Computed values

- orthorhombic O<sub>3</sub>TeZn [No. 62]: r2SCAN+rVV10 volume per atom 12.0 Å^3/atom [lab value: O3TeZn (Pbca): volume = 14.46 Å³/atom (diffraction)]
- triclinic As<sub>2</sub>Cu<sub>5</sub>SbSe<sub>8</sub> [No. 1], mid pair: PET-OMAD-S (machine-learned potential) E<sub>int</sub> of the pair (< 0 for attraction) -0.831 eV
- rhombohedral AgBa<sub>2</sub>Sr [No. 160], (11-20)-oriented surface, 9.0 Å thin film: DFT-HSE06 computed energy gap 0.00 eV
- triclinic S<sub>5</sub>Sc<sub>5</sub>Se [No. 2], (010)-oriented surface, 16.4 Å thin film: rVV10 (remark: doubtful: it includes the strain energy of another functional's geometry) surface energy 1.57 J m⁻²
- monoclinic AgAl<sub>5</sub>Co<sub>2</sub>Cu<sub>2</sub> [No. 8]: PET-OMat-S (machine-learned potential) arithmetic mean of the Voigt and Reuss shear moduli 54.34 GPa, VRH-averaged elastic modulus E 141.8 GPa, Poisson's ratio (Voigt–Reuss–Hill average) 0.305, longitudinal sound velocity v<sub>l</sub> (polycrystalline) 5.795 km/s, transverse elastic wave velocity in the polycrystal 3.072 km/s, Debye temperature Θ<sub>D</sub> from the average sound velocity 423.5 K
- tetragonal Nb<sub>4</sub>RhTi<sub>4</sub> [No. 139], (100)-oriented surface, 9.6 Å thin film: SG4 (remark: doubtful: it includes the strain energy of another functional's geometry) surface energy 2.18 J m⁻²
- Zr5Zn4Ga [P4/mmm], (110) surface, 6.5 Å film: DFT-HSE06 computed energy gap 0.00 eV
- Sc3Au2Cu [P4/mmm], (101) surface, 12.6 Å film: DFT-r2SCAN N(E) within ~0.2 eV of E<sub>F</sub> 0.608 states/eV per atom
- triclinic CdHg<sub>4</sub>SeTe<sub>4</sub> [No. 1]: DFT-r2SCAN mass density 7.297 g/cm³, mean distance to the closest neighbouring atom 2.762 angstrom, unit-cell edge length a 6.499 angstrom, length of lattice vector b 7.951 angstrom, lattice parameter c 7.951 angstrom, average distance between Cd and its 4 nearest neighbours 2.800 angstrom
- chalcopyrite AgGaS<sub>2</sub> [No. 122], (110)-oriented surface, 12.0 Å thin film: HSE06@PBE computed minimum direct energy gap 2.747 eV [lab value: bulk AgGaS2 (chalcopyrite, I-42d): band gap = 2.64 eV]
- monoclinic Ag<sub>2</sub>S<sub>3</sub>Te [No. 9]: DFT-HSE06 enthalpy of formation -0.10 eV/atom
- Mg<sub>2</sub>ScSn<sub>3</sub>, slab cut parallel to the (100) plane, film thickness ca. 9 Å, Miller indices {110} referred to the underlying tetragonal lattice: DFT (LDA) work function Φ 4.07 eV